First-principles data

We ran HSE06 on BaZr(BO3)2 (R-3c) and found that its theoretical band gap is 6.03 eV.
We ran r2SCAN+rVV10 on SnSbTe (R-3m) and found that its volume is 32.8 Å³ per atom.
We ran r2SCAN on SrYMgZr2N5 (R3m) and found that its volume is 13.4 Å³ per atom.
We ran r2SCAN on Ti3Mo2C3N2 (R-3m) and found that its density is 6.67 g/cm³, its energy above competing phases is 118 meV/atom, its cohesive energy is 6.72 eV/atom and its states at Fermi level is 0.45 per eV per atom.
We ran r2SCAN on the scandium nickel aluminum silicide ScNi2Al2Si (Cmmm) (no spin) and found that its volume is 14.4 Å³ per atom.
When SiP2O7 (P-1) is calculated with r2SCAN, the volume is 10.2 Å³ per atom. As measured, SiP2O7 (P21/c) has a volume of 11.01 Å³/atom (diffraction).
When the strontium silicide SrSi2 (P6_3mc) is calculated with r2SCAN+rVV10, the theoretical band gap is 0.47 eV. Experiment gives SrSi2 (P4132) a band gap of 0.04 eV (infrared optical conductivity).
When Mg2Si2As3P (C2) is calculated with r2SCAN, the theoretical band gap is 1.53 eV.